Calculated properties

3R-WS2 | rev-vdW-DF2 | stiffness matrix element C33: 46.93 GPa | stiffness matrix element C44: 16.97 GPa | ν_VRH: 0.211
wurtzite GaP | AM05 | stiffness matrix element C33: 186.3 GPa | stiffness matrix element C44: 43.45 GPa | ν_VRH: 0.236 | empirically estimated Vickers hardness: 8.028 GPa | polycrystalline longitudinal elastic wave velocity v_l: 6.083 km s⁻¹ | shear sound speed (polycrystalline): 3.576 km s⁻¹; vs experiment: GaP (F-43m): Poisson's ratio 0.31 (single crystal), Knoop hardness 9.45 GPa (25 g load, varies by ±1550 MPa with indenter orientation), longitudinal speed of sound 6.32 km/s (298 K), transverse speed of sound 3.75 km/s
ordered Cs0.5Rb0.5I (space group P4/mmm, tetragonal) | PBE+D3(BJ) | stiffness matrix element C33: 26.74 GPa | stiffness matrix element C44: 6.52 GPa | ν_VRH: 0.243 | polycrystalline longitudinal elastic wave velocity v_l: 2.323 km s⁻¹ | shear sound speed (polycrystalline): 1.353 km s⁻¹ | θ_D from elastic constants: 125.1 K
Ba2ZrSnO6 (space group P4/mmm, tetragonal), cell parameters taken from Pb2ZrSnO6 | DFT (PBE) | stiffness matrix element C33: 313.2 GPa | stiffness matrix element C44: 93.22 GPa
BiScSTe2 (space group R3m) | DFT (LDA) | stiffness matrix element C33: 73.09 GPa | stiffness matrix element C44: 33.62 GPa | ν_VRH: 0.248
1T-PtSe2 (space group P-3m1, trigonal) | DFT (LDA) | stiffness matrix element C33: 63.43 GPa | stiffness matrix element C44: 48.18 GPa; vs experiment: PtSe2 (layered, P-3m1): C33 31.8 GPa (film, low-frequency Raman and coherent phonon spectroscopy)
Pb3SSe2 (space group P-3m1, trigonal) | DFT (PBE) | stiffness matrix element C33: 74.11 GPa | stiffness matrix element C44: 42.18 GPa | ν_VRH: 0.250 | polycrystalline longitudinal elastic wave velocity v_l: 3.386 km s⁻¹ | shear sound speed (polycrystalline): 1.956 km s⁻¹ | θ_D from elastic constants: 209.7 K
InGa2N3 (space group P3m1, trigonal) | DFT (LDA) | stiffness matrix element C33: 361.5 GPa | stiffness matrix element C44: 66.89 GPa